Formula & Symmetry & System & Theory & V/N [Å³ per atom] & experimental value \\
\hline
NiCoTiSi6 & P3m1 & ε_[11-20] = +1%, uniaxial & PET-OMat-S (machine-learned potential) & 14.3 & - \\
Hg3AsSe4I & P63mc & at a pressure of 1.5 GPa & GGA-PBEsol & 26.9 & - \\
8H-zinc sulfide & P63mc & - & GGA-PBE & 20.2 & volume = 19.71 Å³/atom (8-layer polytype, diffraction) \\
MoTiZrC & P-6m2 & - & DFT-LDA & 14.2 & - \\